First-principles data

Formula, Symmetry, System, Method, Volume [Å³/atom], observed
Ba7CaZr8O24, Pm-3m, -, rigid-ion Morse (force field), 14.7, -
ZnMg5O6, "Cmmm, #65", at 8 GPa, DFT (PBEsol), 9.0, -
Nb2PbBaO6, "P4/mmm, #123", P4/mmm order with 67% unlike pairs, DFT (r2SCAN), 13.6, -
TiSnBa2O6, "P4/mmm, #123", -0.8% biaxial strain in the (001) plane, PET-OMAD-S (machine-learned potential), 13.2, -
cubic ScN, -, -, rev-vdW-DF2, 11.4, volume = 10.94 Å³/atom (diffraction)
ZnSiN2, "R3m, #160", -, SevenNet-0 (machine-learned potential), 10.8, -
Au, -, -, DFT (PBEsol), 17.3, "volume = 16.88 Å³/atom (293 K, diffraction)"
GeSc2Te4, R-3m, -, PET-MAD-S 1.6 (machine-learned potential), 32.5, -
MoVO5, "I4mm, #107", -, DFT (PBE), 16.7, MoVO5 (P4/n): volume = 13.30 Å³/atom (diffraction)
AuSbPBr, "P3m1, #156", -, r²SCAN+D4, 25.8, -
Na2MgHg, P63/mmc, -, PET-MAD-S 1.6 (machine-learned potential), 26.8, -
β-Si3N4, "P63/m, #176", -1% uniaxial strain along [0001], DFT (PBEsol), 10.4, "unstrained Si3N4 (P63/m): volume = 10.40 Å³/atom (295 K, diffraction)"